Simulation summary

## Nb3WS3Se4Te (Cm)
r²SCAN+D3(BJ) results
density: 6.462 g/cm³
avg. NN distance r<sub>NN</sub>: 2.507 Å
cell parameter a: 26.34 Å
cell parameter along the b axis: 3.406 Å
c: 5.889 Å
β (conventional cell): 102.9 deg

## orthorhombic Sr<sub>2</sub>RbCsCl<sub>6</sub> (Amm2, #38)
PBE results
density: 2.917 g/cm³
avg. NN distance r<sub>NN</sub>: 3.002 Å
cell parameter a: 10.81 Å
cell parameter along the b axis: 4.366 Å
average distance from Cs to its 8 nearest neighbors: 3.607 Å
average distance from Rb to its 8 nearest neighbors: 3.501 Å

## In3GaN4 (P-43m)
PBE results
density: 6.548 g/cm³
avg. NN distance r<sub>NN</sub>: 2.067 Å
cell parameter a: 4.922 Å
average distance from In to its 4 nearest neighbors: 2.178 Å
average distance from Ga to its 4 nearest neighbors: 2.001 Å

## ordered GaAl<sub>0.5</sub>In<sub>0.5</sub>O<sub>3</sub> (Cm)
PBE results
density: 5.399 g/cm³
avg. NN distance r<sub>NN</sub>: 1.875 Å
cell parameter a: 12.71 Å
cell parameter along the b axis: 3.147 Å
c: 5.939 Å
β (conventional cell): 102.4 deg

## orthorhombic NbMo<sub>2</sub>VO<sub>8</sub> (Cmm2, #35)
PBE results
density: 5.797 g/cm³
avg. NN distance r<sub>NN</sub>: 1.964 Å
cell parameter a: 6.813 Å
cell parameter along the b axis: 6.833 Å
c: 5.706 Å
average distance from Mo to its 6 nearest neighbors: 2.007 Å

## GdNi5 (P6/mmm)
PBEsol results
density: 9.513 g/cm³
avg. NN distance r<sub>NN</sub>: 2.462 Å
cell parameter a: 4.824 Å
c: 3.904 Å
average distance from Ni to its 6 nearest neighbors: 2.401 Å
observed: density 9.07 g/cm³ (CaCu5 type, X-ray density from lattice constants), a = 4.912, c = 3.965 Å (X-ray diffraction)

## rhombohedral Mn<sub>3</sub>MgNa<sub>2</sub>O<sub>8</sub> (R-3m, #166)
PBE results
density: 3.863 g/cm³
avg. NN distance r<sub>NN</sub>: 1.972 Å
cell parameter a: 5.934 Å
c: 15.36 Å
average distance from Na to its 3 nearest neighbors: 2.137 Å

## tetragonal TiHfO<sub>4</sub> (I4<sub>1</sub>/a, #88)
PBEsol results
density: 7.631 g/cm³
avg. NN distance r<sub>NN</sub>: 1.896 Å
cell parameter a: 4.940 Å
average distance from Ti to its 4 nearest neighbors: 1.848 Å
observed: TiHfO4 (Pbcn): density 7.21 g/cm³